DFT results

K₂TeO₄ (space group #15) (temperature: 300) was studied in Boltzmann equation in PET-MAD, on a structure that the potential relaxed and DFT didn't, where its ratio of coherences' conductivity κC to total lattice thermal conductivity at room temperature (Boltzmann equation, machine-learned force field) equals 10 %, its fractional four-phonon scattering rate Γ4/Γ_tot of heat-carrying phonons at room temperature from the Boltzmann transport equation (BTE) using an ML interatomic potential equals 8 % and its κ-weighted median phonon MFP (MLIP, BTE, 300 K) equals 16.0 nm.

HgOHF (space group #19) was studied in r²SCAN, where its average volume per atom equals 12.8 Å³/atom. Measurements on it find a volume of 12.59 Å³/atom (diffraction).

BaTl₄S₃ (space group #140) was studied in r²SCAN, where its average volume per atom equals 28.7 Å³/atom.

Within r²SCAN+rVV10, KNbB₂O₆ (space group #148) (remark: without LO-TO splitting) is found to have a highest phonon wavenumber at q = 0 (without LO–TO splitting) of 1229 1/cm.